First-principles data

Q: What does r2SCAN give for TaWSi$_4$ [C2/m, No. 12]?
A: The a-axis lattice constant is 8.595 angstrom, the b is 3.240 angstrom, the lattice parameter c is 6.491 angstrom and the ∠(a, c) of the conventional cell is 112.1 °.

Q: What does PBE give for RbWN$_2$F [P4/mmm, No. 123]?
A: The a-axis lattice constant is 3.983 angstrom and the lattice parameter c is 4.397 angstrom.

Task: estimate the PBE result for palladium on the platinum site (6-fold site) in RbKPt$_4$Se$_6$ [R3m, No. 160] (1 in 8).
Answer: a-axis lattice constant 7.545 angstrom, lattice parameter c 20.21 angstrom, avg. dopant–NN distance (6 neighbors) 2.555 angstrom and relative change in volume per atom -0.057 %

Task: estimate the PBE result for phosphorus on the nitrogen site (site 4 of 4) in TiMoN$_2$ [P3m1, No. 156] (25% P).
Answer: a-axis lattice constant 2.956 angstrom, lattice parameter c 11.66 angstrom, avg. dopant–NN distance (6 neighbors) 2.460 angstrom and relative change in volume per atom 10.84 %

Task: estimate the PBE result for tellurium on the arsenic site in CaMgAsBr [Pmm2, No. 25] (1 in 8).
Answer: a-axis lattice constant 4.714 angstrom, b 4.815 angstrom, lattice parameter c 5.959 angstrom, avg. dopant–NN distance (4 neighbors) 2.955 angstrom and relative change in volume per atom 0.919 %

Task: estimate the PBEsol result for cobalt on the chromium site in iron thiochromite (FeCr$_2$S$_4$) [I4$_1$/amd, No. 141] (1 in 8).
Answer: a-axis lattice constant 6.820 angstrom, lattice parameter c 9.636 angstrom, avg. dopant–NN distance (6 neighbors) 2.279 angstrom and relative change in volume per atom -1.692 %

Q: What does PBE give for D022-TiGa$_3$?
A: The a-axis lattice constant is 3.808 angstrom, the lattice parameter c is 8.829 angstrom, the crystal density is 6.669 g/cm3, the avg. NN distance r$_{NN}$ is 2.692 angstrom and the shortest nearest-neighbor distance is 2.692 angstrom.
Measurements on it find a = 3.789, c = 8.734 Å (D022).

Task: estimate the r2SCAN result for hafnium on the yttrium site in YSc$_4$N$_5$ [I4/mmm, No. 139] (1 in 5).
Answer: a-axis lattice constant 3.236 angstrom, lattice parameter c 22.81 angstrom, avg. dopant–NN distance (6 neighbors) 2.222 angstrom and relative change in volume per atom -1.357 %

Task: estimate the PBEsol result for MgZn2O3 [Immm].
Answer: a-axis lattice constant 3.010 angstrom, b 4.251 angstrom, lattice parameter c 9.001 angstrom, crystal density 5.855 g/cm3, avg. NN distance r$_{NN}$ 2.116 angstrom and shortest nearest-neighbor distance 2.107 angstrom

Task: estimate the PBE result for Mg2CdZnTe4 [P1].
Answer: a-axis lattice constant 8.745 angstrom, b 8.754 angstrom and lattice parameter c 9.129 angstrom

Q: What does PBEsol give for phosphorus on the carbon site in ZrTaC$_2$ [R-3m, No. 166] (1 in 14)?
A: The a-axis lattice constant is 3.244 angstrom, the lattice parameter c is 15.96 angstrom, the avg. dopant–NN distance (6 neighbors) is 2.440 angstrom and the relative change in volume per atom is 3.043 %.

Task: estimate the PBE result for Sb$_3$V$_3$N$_8$ [R3, No. 146].
Answer: a-axis lattice constant 9.965 angstrom and lattice parameter c 7.378 angstrom

Task: estimate the PBEsol result for gold on the palladium site (next to 3 Ca and 6 Pb) in CaPdPb [P-62m, No. 189] (11.1% Au).
Answer: a-axis lattice constant 7.834 angstrom, lattice parameter c 3.875 angstrom, avg. dopant–NN distance (9 neighbors) 2.988 angstrom and relative change in volume per atom 1.318 %

Q: What does PBE give for Ca2PbF6 [P-3m1]?
A: The a-axis lattice constant is 4.017 angstrom, the lattice parameter c is 9.840 angstrom, the crystal density is 4.846 g/cm3, the avg. NN distance r$_{NN}$ is 2.387 angstrom and the shortest nearest-neighbor distance is 2.330 angstrom.

Task: estimate the PBE result for carbon on the nitrogen site (site 3 of 4) in Si$_2$GeN$_4$ [P2$_1$/m, No. 11] (1 in 16).
Answer: a-axis lattice constant 7.789 angstrom, b 2.998 angstrom, lattice parameter c 7.861 angstrom, avg. dopant–NN distance (3 neighbors) 1.853 angstrom and relative change in volume per atom 1.156 %

Task: estimate the PBEsol result for Al substituting for Ge in MgCoGeO4 [Imma] (1 in 4).
Answer: a-axis lattice constant 5.842 angstrom, b 5.855 angstrom, lattice parameter c 8.294 angstrom, avg. dopant–NN distance (6 neighbors) 1.937 angstrom and relative change in volume per atom -1.396 %

Task: estimate the PBEsol result for a two-dimensional (2D) nanosheet of germanium(II) selenide (GeSe).
Answer: a-axis lattice constant 3.942 angstrom, b 4.051 angstrom and out-of-plane distance between the outermost atoms 2.657 angstrom

Q: What does r2SCAN give for antimony on the sulfur site (next to 2 Cd and 2 Hg) in Cd$_3$HgS$_2$Se$_2$ [Pmm2, No. 25] (1 in 8)?
A: The a-axis lattice constant is 4.300 angstrom, the b is 4.244 angstrom, the lattice parameter c is 12.20 angstrom, the avg. dopant–NN distance (4 neighbors) is 2.732 angstrom and the relative change in volume per atom is 1.892 %.

Task: estimate the PBE+D3(BJ) result for Sn2S3Se [P21/m].
Answer: a-axis lattice constant 8.682 angstrom, b 3.716 angstrom, lattice parameter c 8.745 angstrom, crystal density 4.875 g/cm3, avg. NN distance r$_{NN}$ 2.594 angstrom and ∠(a, c) of the conventional cell 94.94 °

Q: What does PBEsol give for tin on the antimony site (site 3 of 3) in Ga$_2$Al$_2$PSb$_3$ [Pm, No. 6] (16.7% Sn)?
A: The a-axis lattice constant is 7.000 angstrom, the b is 4.119 angstrom, the lattice parameter c is 7.361 angstrom, the avg. dopant–NN distance (4 neighbors) is 2.636 angstrom and the relative change in volume per atom is -0.365 %.

Q: What does r2SCAN give for Hf$_3$TiN$_4$ [Pmmm, No. 47]?
A: The a-axis lattice constant is 3.159 angstrom, the b is 4.454 angstrom and the lattice parameter c is 6.303 angstrom.

Q: What does PBEsol give for gallium on the zinc site (site 2 of 2) in MgZnO$_2$ [P3m1, No. 156] (1 in 8)?
A: The a-axis lattice constant is 3.265 angstrom, the lattice parameter c is 10.35 angstrom, the avg. dopant–NN distance (4 neighbors) is 1.896 angstrom and the relative change in volume per atom is 0.901 %.

Task: estimate the PBEsol result for tin on the aluminum site in rhombohedral BiAlO$_3$ [R3c, No. 161] (25% Sn).
Answer: a-axis lattice constant 5.477 angstrom, lattice parameter c 13.46 angstrom, avg. dopant–NN distance (6 neighbors) 2.054 angstrom and relative change in volume per atom 6.004 %

Q: What does PBEsol give for ilmenite-type LiNbO3 [R-3]?
A: The a-axis lattice constant is 5.195 angstrom, the lattice parameter c is 14.18 angstrom, the crystal density is 4.445 g/cm3, the avg. NN distance r$_{NN}$ is 1.936 angstrom and the shortest nearest-neighbor distance is 1.886 angstrom.
In the lab, LiNbO3 (R-3) shows a = 5.212, c = 14.356 Å (powder, Powder X-ray Rietveld refinement). In the lab, LiNbO3 (trigonal, R3c) shows a density of 4.64 g/cm³ (X-ray density).

Task: estimate the PBEsol result for Sb substituting for Ti (site 3 of 3) in HfTi3O8 [Cm] (16.7% Sb).
Answer: a-axis lattice constant 10.63 angstrom, b 3.866 angstrom, lattice parameter c 7.685 angstrom, avg. dopant–NN distance (6 neighbors) 1.996 angstrom and relative change in volume per atom 2.737 %

Task: estimate the PBEsol result for zinc on the aluminum site (site 1 of 2) in Al$_2$B$_3$N$_5$ [Cm, No. 8] (1 in 6).
Answer: a-axis lattice constant 9.103 angstrom, b 2.716 angstrom, lattice parameter c 6.924 angstrom, avg. dopant–NN distance (4 neighbors) 1.936 angstrom and relative change in volume per atom 0.222 %

Task: estimate the PBE+D3(BJ) result for antimony on the lead site (4-fold site) in PbZnSSe [P3m1, No. 156] (1 in 8).
Answer: a-axis lattice constant 3.909 angstrom, lattice parameter c 15.08 angstrom, avg. dopant–NN distance (4 neighbors) 2.693 angstrom and relative change in volume per atom -1.185 %

Q: What does PBEsol give for Ga$_3$Al$_2$As$_3$Sb$_2$ [R3m, No. 160]?
A: The a-axis lattice constant is 4.144 angstrom, the lattice parameter c is 50.86 angstrom, the crystal density is 4.818 g/cm3, the avg. NN distance r$_{NN}$ is 2.495 angstrom and the shortest nearest-neighbor distance is 2.447 angstrom.

Task: estimate the PBEsol result for rhombohedral C3S.
Answer: a-axis lattice constant 7.091 angstrom and lattice parameter c 25.06 angstrom
Experiment gives it a = 7.057, c = 24.974 Å (R, single crystal, stabilized with Sr, single-crystal X-ray diffraction).

Q: What does PBEsol give for Al$_2$AsSb [C222, No. 21]?
A: The a-axis lattice constant is 5.930 angstrom, the b is 17.71 angstrom and the lattice parameter c is 5.924 angstrom.

Task: estimate the PBEsol result for iron on the copper site in CuCr$_2$Se$_4$ [I4$_1$/amd, No. 141] (1 in 4).
Answer: a-axis lattice constant 7.246 angstrom, lattice parameter c 10.25 angstrom, avg. dopant–NN distance (4 neighbors) 2.334 angstrom and relative change in volume per atom 0.741 %

Q: What does PBEsol give for AgCuSnSe3 [Cm]?
A: The a-axis lattice constant is 13.60 angstrom, the b is 4.145 angstrom, the lattice parameter c is 5.825 angstrom, the crystal density is 5.883 g/cm3, the avg. NN distance r$_{NN}$ is 2.448 angstrom and the ∠(a, c) of the conventional cell is 115.1 °.